Cu2ZnGeTe4 in I-4, -1% uniaxial strain along [100]
functional: DFT-PBEsol
E_strain: 0.330 meV atom⁻¹
σ_uniaxial (tensile > 0): -0.405 GPa

Zr2GeTiO8 in I-4, lattice parameters set to Zr2GeSiO8 values
functional: N12
calculated E_gap: 3.29 eV

AuK5O2Te in P4/mmm
functional: DFT (r2SCAN)
lowest zone-center optical phonon frequency (negative if imaginary): 61.31 cm^-1
lattice thermal conductivity at 300 K, averaged over x, y and z: 1.686 W/(m K)
κ_L perpendicular to c at 300 K: 1.626 W/(m K)
κ_L along the c axis at 300 K: 1.806 W/(m K)
orientation-averaged phonon thermal conductivity at 300 K for isotopically pure material: 1.695 W/(m K)

MnO (manganese monoxide) in P63mc
functional: MACE-MPA-0 (machine-learned potential)
remark: not the ground state; without LO-TO splitting
highest phonon wavenumber at q = 0 (without LO–TO splitting): 352 cm^-1
expt.: MnO (rock salt, paramagnetic, Fm-3m): highest zone-centre phonon = 267.8 cm⁻¹ (single crystal, 300 K, inelastic neutron scattering)

GeSi5C5Sn in P3m1, biaxially strained by +1.6% in the (0001) plane
functional: DFT (r2SCAN)
lowest zone-center optical phonon frequency (negative if imaginary): 79.39 cm^-1

ScRh3 in P63/mmc
functional: AM05
remark: without LO-TO splitting
highest phonon wavenumber at q = 0 (without LO–TO splitting): 252 cm^-1

K2HOCl in P21/m
functional: DFT (r2SCAN)
lattice constant a: 6.396 Å
cell parameter along the b axis: 4.205 Å
lattice parameter c: 8.164 Å
theoretical density: 2.071 g/cm^3
⟨d_NN⟩: 2.025 Å
β (conventional cell): 107.4 °

SrBaS2O6 in R-3, lattice parameters set to BaSrSe2O6 values
functional: DFT-PBEsol
static dielectric constant κ: 16.8

B2Se2ClF in Amm2
functional: r2SCAN+D4
cell volume per atom: 23.4 Å³ per atom

GaLuB2O6 in R-3
functional: DFT-PBEsol
electron effective mass: 0.58 m_0

TlS3Cl in R3m
functional: TM
cell volume per atom: 28.0 Å³ per atom

KSe4S4 in I-4
functional: DFT (r2SCAN)
formation energy from the elements: -0.13 eV per atom

SnInNi2 in Cmcm
functional: DFT (r2SCAN)
theoretical density: 9.500 g/cm^3
⟨d_NN⟩: 2.640 Å
lattice constant a: 6.357 Å
cell parameter along the b axis: 8.759 Å
lattice parameter c: 4.406 Å
average distance from the In site to its 14 nearest neighbors: 2.905 Å

YSeF (yttrium fluoroselenide) in P63/mmc
functional: DFT-PBEsol
cell volume per atom: 17.8 Å³ per atom
expt.: YSeF (Pnma): volume = 21.28 Å³/atom (diffraction)

SnK2GeTe4 in Fmm2
functional: DFT-PBEsol
remark: doubtful: the gap is so narrow that the bands may be inverted
electron effective mass: 0.17 m_0

Sn2NiCo in P-3m1
functional: PET-OMat-S (machine-learned potential)
lowest zone-center optical phonon frequency (negative if imaginary): 135.9 cm^-1